{"compound": "ScB (scandium monoboride)", "space_group": "No. 166", "method": "r2SCAN+rVV10", "density [g/cm³]": 3.38, "energy above competing phases [meV/atom]": 28, "cohesive energy [eV/atom]": 5.92, "states at Fermi level [per eV per atom]": 0.50}
{"compound": "β-potassium silanide", "method": "r2SCAN", "volume [Å³ per atom]": 16.0, "experiment": "volume 16.26 Å³/atom (diffraction)"}
{"compound": "AcTiO3", "space_group": "Pnma", "system": "(101) surface", "method": "r2SCAN", "surface energy [J/m²]": 1.24}
{"compound": "(SF3)(BF4) (trifluorosulfonium tetrafluoroborate)", "space_group": "No. 121", "method": "r2SCANh", "energy of formation [eV per atom]": -2.38, "experiment": "(SF3)(BF4) (phase not stated): formation enthalpy -2025 kJ/mol (298 K)"}
{"compound": "CsKLiBiO3", "space_group": "No. 11", "system": "temperature: 300", "method": "Boltzmann equation in PET-MAD, on a structure that the potential relaxed and DFT didn't", "share of the lattice thermal conductivity that is tunnelling between modes at 300 K by the Boltzmann equation in a learned potential [%]": 14.00, "share of the heat-carrying phonons' scattering that is by four-phonon collisions at 300 K by the Boltzmann equation in a learned potential [%]": 14.0, "free path beyond which half of the heat is carried at 300 K by the Boltzmann equation in a learned potential [nm]": 10.0, "lattice thermal conductivity along a at 300 K by the Boltzmann equation in a learned potential [W/(m K)]": 1.15, "lattice thermal conductivity along b at 300 K by the Boltzmann equation in a learned potential [W/(m K)]": 1.38, "lattice thermal conductivity along c at 300 K by the Boltzmann equation in a learned potential [W/(m K)]": 0.96}
{"compound": "WMoTe4", "space_group": "No. 51", "system": "temperature: 300", "method": "derived from AMSET without the carriers' screening of phonons (r2SCAN's bands fitted to HSE06's, with spin-orbit coupling), and from the phonons' Boltzmann equation (r2SCAN+rVV10)", "peak figure of merit with holes at 600 K for the lattice scaled from 300 K": 0.22}
{"compound": "PbSiO3 (lead metasilicate)", "space_group": "No. 221", "method": "r2SCANh", "electronic permittivity": 5.23, "lowest optical vibration at Γ [cm⁻¹]": 123, "highest vibration at Γ, with the longitudinal shift [cm⁻¹]": 683}
{"compound": "KLa2Sc2Ru2As2O5", "space_group": "No. 139", "method": "isotropic Eliashberg theory in r2SCAN", "superconducting temperature by isotropic Eliashberg theory [K]": 0.0}
{"compound": "Li2Ir", "space_group": "No. 191", "method": "r2SCAN+rVV10, from the Fermi surface", "mean plasma frequency [eV]": 6.79}
{"compound": "IrZnTl2", "space_group": "No. 136", "method": "r2SCAN", "volume [Å³ per atom]": 22.3}
{"compound": "normal spinel magnesium orthostannate", "system": "temperature: 300", "method": "r2SCAN", "lattice thermal conductivity along c at 300 K by the Boltzmann equation in r2SCAN [W/(m K)]": 27.66, "rise in the lattice thermal conductivity in r2SCAN at 300 K with one isotope of each element [%]": 4.8}
{"compound": "LiMg2Be8AlN8", "space_group": "C2/m", "system": "gap: HSE06, wavelength: 589, thickness: 500", "method": "r2SCAN with independent particles and HSE06's gap", "spread of the onset of absorption between polarisations [eV]": 0.09, "absorption coefficient at 589 nm [per μm]": 0.00, "limiting solar efficiency of a film 500 nm thick [%]": 0.0, "electronic permittivity by independent particles": 4.21, "Abbe number": 52.9}